DFT results

| formula | space group | case | functional | remark | result | experimental value |
|---|---|---|---|---|---|---|
| CoTi | Pm-3m, No. 221 | (1 1 0) facet, t_film = 16.6 Å | GGA-PBEsol | doubtful | net magnetic moment 0.2 μB/atom | - |
| SnO | Pmn21, No. 31 | free-standing 2D crystal, 1L | PBE+D3(BJ) | - | computed band gap 2.6 eV | SnO (P4/nmm): optical gap 4.2 eV (nanostructure, 1 layer, electron energy-loss onset) |
| ordered Ge0.3125Si0.6875 | Pm, No. 6 | gallium atom occupying a germanium lattice site (site 3 of 5), 1/10 substitution | SevenNet-l3i5 (machine-learned potential) | - | substitution energy 0.1 eV | - |
| ordered In0.75Ga0.25Sb0.5P0.5 | Amm2, No. 38 | - | GGA-PBEsol | - | bulk modulus 54 GPa | - |
| Co2NiSi6 | I4/mmm, No. 139 | (1 0 0) facet, t_film = 7.5 Å | r²SCAN | doubtful: it includes the strain energy of another functional's geometry | surface energy 1.8 J/m2 | - |
| Ge3C | P63mc, No. 186 | (10-10) facet, t_film = 15.6 Å | GGA-PBEsol | - | mean distance to the nearest neighbour 2.113 Å; distance between the film's outermost nuclei 14.10 Å; shortest distance between two atoms 1.857 Å | - |
| Cs6Cu2SO | P-3m1, No. 164 | - | GGA-PBEsol | - | density 3.543 g/cm³; mean distance to the nearest neighbour 3.045 Å; lattice constant a 8.036 Å; lattice constant c 8.151 Å; mean distance from O to its 6 nearest neighbours 2.808 Å; mean distance from S to its 6 nearest neighbours 3.256 Å | - |
| Lu2O3 | P-3m1, No. 164 | (0001) facet, t_film = 5.6 Å | HSE06@PBE | - | computed band gap 5.5 eV | bulk Lu2O3 (Ia-3): band gap 5.5 eV |
| ScGa2AlO6 | R3, No. 146 | neutral vacancy on the scandium sublattice, supercell size: 40 atoms | GGA-PBEsol | - | net spin moment of the cell 3 μB; largest spin moment on one atom 0.401 μB | - |
| In3AlGa2N6 | Cm, No. 8 | - | PET-MAD-S 1.6+D3(BJ) (machine-learned potential) | - | bulk modulus 169 GPa | - |
| HfSe2 | P63/mmc, No. 194 | free-standing 2D crystal, 1L | PBE+D3(BJ) | - | formation energy -1.1 eV/atom | - |
| BiSb3Se2Te4 | - | sheet | LDA | - | ionization energy 5.4 eV | - |